Calculated properties

According to SevenNet-0 (machine-learned potential), the neutral point defect Va_Ga in SrMg2AuGa (I4mm) (25-atom cell, chemical potentials of the pure elements) has an E_f of 0.86 eV.
At the DFT-PBEsol level, K2Sc2Bi2Se (I4/mmm) shows a DOS within ~0.4 eV of EF of 0.331 states/eV per atom.
At the PET-OMat-S (machine-learned potential) level, Mn2CoAl2B2 (Cmmm) shows a ΔHf of -0.54 eV/atom.
According to OFR2, Cu substituting for Hf in Hf2S (P63/mmc) (1 in 16) has a DOS within ~0.4 eV of EF of 0.389 states/eV per atom.
At the DFT (LDA) level, the point defect As_Li in ferroelectric LiTaO3 (1 in every 8 substituted) shows a calculated maximum gap around the Fermi energy of 2.076 eV and a calculated energy of the lowest unoccupied state relative to the highest occupied state of 0.605 eV. In the lab, undoped LiTaO3 (R3c) shows a band gap of 4.8 eV (powder, UV-vis diffuse reflectance).
According to HSEsol, a neutral Rh vacancy in Ti3Rh2NiGaAl2 (Amm2) (27-atom cell) has a DOS within ~0.4 eV of EF of 0.349 states/eV per atom.
At the DFT-HSE06 level, a neutral Y vacancy (3-fold site) in Y8Ge5S (I-4) (28-atom cell, from the pure elements) (remark: doubtful: it includes the strain energy of another functional's geometry) shows an E_f of 1.68 eV.
According to DFT-PBEsol, Al substituting for Ni (12-fold site) in Ti5Ni7 (P-3m1) (1 in 21) has an energy of substitution of -0.34 eV.
According to DFT-PBEsol, SrAgZnSi2 (I-4m2) has a minimum optical phonon frequency ω_min at the Γ point (imaginary modes negative) of 82.70 1/cm.
At the DFT-HSE06 level, the neutral point defect Va_Se (5-fold site) in Hf2Se3 (P21/m) (30 atoms per supercell) (remark: doubtful: the step to a band edge, which was taken from another method's bands, may not hold here) shows a calculated energy of the lowest unoccupied state relative to the highest occupied state of 0.080 eV.
At the DFT-r2SCAN level, the point defect Te_P in CdSnP2 chalcopyrite (1 in every 16 substituted) shows a length of lattice vector a of 5.987 angstrom, a lattice parameter c of 11.74 angstrom, an average of the 4 shortest interatomic distances from the doping site of 2.859 angstrom and a relative change in mean atomic volume of 3.060 %.
At the DFT-r2SCAN level, the HfAg4Zn5(110) surface (P4/mmm) (4.3 Å thick) shows a work function φ of 4.25 eV.
At the DFT-PBEsol level, Te substituting for Si in BaSi2 (P4332) (1 in 16) shows a calculated energy of the lowest unoccupied state relative to the highest occupied state of 0.000 eV.
At the DFT-r2SCAN level, the Au5Ag4Ge(101) surface (P4/mmm) (5.7 Å thick) shows a surface formation energy of 0.81 J/m².
At the DFT-r2SCAN level, Mg3ZnAl3Ge2 (P-62m) shows a DOS within ~0.2 eV of EF of 0.220 states/eV per atom.
According to DFT-r2SCAN, the point defect Te_S (site 2 of 6) in MgCd5S6 (P3m1) (1 in every 18 substituted) has a length of lattice vector a of 4.166 angstrom, a lattice parameter c of 20.30 angstrom, an average of the 4 shortest interatomic distances from the doping site of 2.779 angstrom and a relative change in mean atomic volume of 1.890 %.
According to DFT-HSE06, a thin (110)-oriented layer of RhNiCuGa (about 8 Å thick, with manganese in place of the outermost copper) has a net magnetic moment μ of 0.59 μ_B/atom.
At the BLYP level, TaNbNiSi2 (Cm) shows a DOS within ~0.4 eV of EF of 0.325 states/eV per atom.
According to r2SCAN+D3(BJ), a freestanding sheet of ZrTiS2Se2 (P2/m) (1 ML) has a cleavage energy of 0.37 J/m².
At the DFT-r2SCAN level, the point defect Er_Sc in Sc2AgSi2 (P4/mbm) (1 in every 12 substituted) shows a DOS within ~0.4 eV of EF of 0.488 states/eV per atom, an electron spin polarization in an energy window around EF of -9.87 %, a net magnetic moment of the simulation cell (spin only) of 3.038 μB and a largest single-site spin moment (m_max) of 2.940 μB.
At the DFT (LDA) level, Rb2CrF5 (P4/mmm) shows a largest single-site spin moment (m_max) of 2.921 μB.
At the SevenNet-l3i5 (machine-learned potential) level, a neutral Sc-on-K antisite in KScSeTe (R3m) (28-atom cell, from the pure elements) shows an E_f of 1.00 eV.
According to HSE12s, the Au5Zn4Ge(101) surface (P4/mmm) (9.4 Å thick) has a DOS within ~0.2 eV of EF of 0.323 states/eV per atom.
At the DFT-r2SCAN level, the point defect Cu_Ag in gamma-CuTi-type TiAg (1 in every 16 substituted) shows a DOS within ~0.4 eV of EF of 0.513 states/eV per atom.